First-principles data

AgAsSr [P63/mmc, hexagonal]
functional: PET-MAD-S 1.6 (machine-learned potential)
V/N: 24.8 Å³/atom
lab value: volume = 24.55 Å³/atom (diffraction)

ordered In0.25Ga0.75Se0.5S0.5 [P3m1, trigonal], at 3 GPa
functional: PBE+D3(BJ)
V/N: 22.4 Å³/atom